Calculated properties

| compound | symmetry | case | functional | remark | result | measured |
|---|---|---|---|---|---|---|
| MoAsI | R3m | - | PBE+D3(BJ) | - | a-axis length 3.404 Å; c-axis lattice parameter 19.05 Å; crystal density 7.758 g/cc; average nearest-neighbor distance 2.621 Å; shortest As–X distance (X in the first shell) 2.552 Å; maximum distance from As to its first-shell neighbors 2.552 Å | - |
| Ga2AsBi | P3m1 | - | PBE0 | - | calculated energy gap 0.00 eV | - |
| LaLuSi$_{2}$O$_{7}$ | C2 | strained +6.75% in shear between [100] and [010] | r2SCAN meta-GGA | - | average nearest-neighbor distance 1.742 Å; shortest O–X distance (X in the first shell) 1.617 Å; maximum distance from O to its first-shell neighbors 1.670 Å | - |
| CsB2C6 | Amm2 | +1.6% uniaxial strain along [010], other dimensions held | DFT (PBE) | doubtful: the k-mesh, or the interpolation on it, may be too coarse | DOS near E$_{F}$ (about ±0.2 eV) 0.238 states/eV per atom | - |
| Al$_{5}$InN$_{6}$ | P4/mmm | - | DFT (PBEsol) | - | directionally averaged hole effective mass (harmonic mean) 0.440 m0; shear modulus (VRH average) 176.2 GPa; modulus of elasticity (Hill average) 422.9 GPa; elastic tensor component C$_{11}$ 529.7 GPa; elastic tensor component C$_{12}$ 36.19 GPa | - |
| ZrSnO4 | P-4m2 | - | PET-OMAD-S (machine-learned potential) | - | cell volume per atom 11.3 A^3/atom | - |
| ordered GeTe$_{0.75}$Se$_{0.25}$ | - | 2D sheet | DFT (PBE) | - | a-axis length 8.359 Å; lattice constant b 8.749 Å; average nearest-neighbor distance 2.661 Å; out-of-plane distance between the outermost atoms 3.066 Å | - |
| ordered W$_{0.5}$Mo$_{0.5}$Se$_{2}$ | - | 2D sheet, +2.4% in-plane biaxial strain | DFT (PBEsol) | - | ΔE vs. the undeformed cell 14.96 meV atom⁻¹; mean in-plane stress (σ$_{xx}$ + σ$_{yy}$)/2 (negative in compression) 3.226 N/m | - |
| BN | P$\bar{6}$m2 | - | DFT (PBEsol) | - | DOS near E$_{F}$ (about ±0.2 eV) 0.211 states/eV per atom; average Fermi velocity 8.862 10⁵ m/s; total energy per atom referenced to the wurtzite (B4) structure 2461 meV atom⁻¹ | - |
| K$_{2}$HgNiF$_{6}$ | Fm$\bar{3}$m | - | r2SCAN meta-GGA | - | max. atomic spin moment m$_{s}$ 1.730 Bohr magnetons | - |
| Na | Im$\bar{3}$m | - | DFT (PBE) | - | DOS near E$_{F}$ (about ±0.2 eV) 0.468 states/eV per atom; average Fermi velocity 10.51 10⁵ m/s; intraband plasma frequency ω$_{p}$ (isotropic average) 5.978 eV; (ρλ)_avg over directions 14.18 10⁻¹⁶ Ω m² | plasma energy = 5.71 eV (bcc, optical) |
| In2PSb | P-4m2 | - | vdW-DF-cx | without LO-TO splitting | ω$_{max}$(Γ) 278 cm⁻¹ | - |
| Pb$_{2}$CGe | Pmn2$_{1}$ | - | PET-MAD-S 1.6 (machine-learned potential) | without LO-TO splitting | ω$_{max}$(Γ) 459 cm⁻¹ | - |
| ScPb2SbO6 | P4/mmm | -3% uniaxial strain along [110] | DFT (PBEsol) | - | cell volume per atom 13.1 A^3/atom | - |
| InGa$_{4}$AlP$_{6}$ | Cm | under biaxial strain of +1% in the (100) plane | DFT (PBE) | - | calculated energy gap 1.38 eV | - |
| EuSe | Fm-3m | - | MACE-MPA-0 (machine-learned potential) | - | cell volume per atom 28.7 A^3/atom | volume = 29.66 Å³/atom (diffraction) |